Calculated properties

Cs2CdPbBr6 (P4/mmm), 2 + 2 superlattice / r2SCAN meta-GGA / atomic volume 38.1 Å³/atom
Ba2BrClF2 (P4mm), 1/1 SL / PET-MAD-S 1.6 (machine-learned potential) / atomic volume 24.5 Å³/atom
ordered Sr0.5Ca0.5FeO2 (P4/mmm), 1/1 SL / PET-OMat-S (machine-learned potential) / atomic volume 13.6 Å³/atom
CdHgAs4 (P2221), 2 + 2 superlattice / r2SCAN meta-GGA / atomic volume 25.8 Å³/atom
dhcp Al / r2SCAN meta-GGA / atomic volume 15.9 Å³/atom; vs measured: Al (Fm-3m): volume = 16.60 Å³/atom (diffraction)
Ga3AlP2SbAs (Pm), 2 + 2 superlattice / r2SCAN meta-GGA / atomic volume 22.9 Å³/atom
CHfNNb (R3m), 4/4 SL / r2SCAN meta-GGA / atomic volume 11.5 Å³/atom
C2HfNb (P-6m2) / DFT (PBE) / atomic volume 14.0 Å³/atom
Br3Cl3K2Se (R-3m), 2/2 SL / DFT (PBE) / atomic volume 31.9 Å³/atom
ordered In0.5Al0.25Ga0.25P (Pm), 1/1 SL / MACE-MPA-0 (machine-learned potential) / atomic volume 23.7 Å³/atom
S3SnTeZr (P2_1), 4/4 SL / r2SCAN meta-GGA / atomic volume 33.1 Å³/atom
ordered Si0.5Sn0.25Ge0.25 (Pmm2), 1/1 SL / GFN1-xTB (tight binding) / atomic volume 24.8 Å³/atom
CN2Nb2Ta2 (I-4m2), 1/1 SL / PET-OMat-S (machine-learned potential) / atomic volume 12.3 Å³/atom
Hf2PdZn (P4/mmm) / DFT (PBEsol) / atomic volume 17.4 Å³/atom
ordered In0.75Ga0.25Te0.5Se0.25S0.25 (P3m1), 3/3 SL / r²SCAN+D3(BJ) / atomic volume 30.6 Å³/atom
ordered HfSTe0.5Se0.5 (P3m1), 4/4 SL / PBE+D3(BJ) / atomic volume 23.9 Å³/atom
Co2FeMnNi2Pd2 (Pmmm), 1/1 SL / DFT (PBE) / atomic volume 12.6 Å³/atom
NbW (P4/nmm), 4/4 SL / MACE-MPA-0 (machine-learned potential) / atomic volume 17.1 Å³/atom
ordered NaTa0.5Nb0.5O3 (R3) / SevenNet-0 (machine-learned potential) / atomic volume 12.4 Å³/atom
ZrTaCN (R3m) / DFT (PBEsol) / atomic volume 11.5 Å³/atom
tetragonal BaO2 (I4/mmm) / DFT (PBE) / atomic volume 17.0 Å³/atom; vs measured: volume = 16.52 Å³/atom (diffraction)
ordered Ba0.5Sr0.5TiO3 (P4/mmm), 1/1 SL / DFT-LDA / atomic volume 11.9 Å³/atom
FeNiPt2 (P4/mmm) / EAM (force field) / atomic volume 12.7 Å³/atom
BaAl2Ga2 (Cmm2), 2 + 2 superlattice / PET-OMAD-S (machine-learned potential) / atomic volume 22.2 Å³/atom